First-principles data

Within MACE-MPA-0 (machine-learned potential), BaCdSnO4 [Pmc21, #26] is found to have a mean atomic volume of 16.1 Å³ per atom.

Within r²SCAN, K6H4IBr [C2/m] is found to have a mean atomic volume of 28.8 Å³ per atom.

SiGe [P-3m1, #164] ((0001) biaxial strain, ε = -0.75%) was studied in HSE, where its mean atomic volume equals 21.1 Å³ per atom.

In the lab, CsHgF3 (Pm-3m) shows a volume of 19.09 Å³/atom (diffraction). Within PBEsol+D3(BJ), cubic perovskite CsHgF3 [Pm-3m] is found to have a mean atomic volume of 18.2 Å³ per atom.

SiGe2 [Cm, #8] was studied in HSE, where its mean atomic volume equals 21.9 Å³ per atom.

AuAgIn4 [P4/mmm, #123] was studied in r²SCAN, where its mean atomic volume equals 23.8 Å³ per atom.

As measured, unstrained HgS (F-43m) has a volume of 25.05 Å³/atom (diffraction). Within HSE, beta-HgS (-0.5% uniaxial deformation along [001]) is found to have a mean atomic volume of 26.0 Å³ per atom.

CaTl2Br4 [C2/m, #12] was studied in SevenNet-l3i5 (machine-learned potential), where its mean atomic volume equals 36.0 Å³ per atom.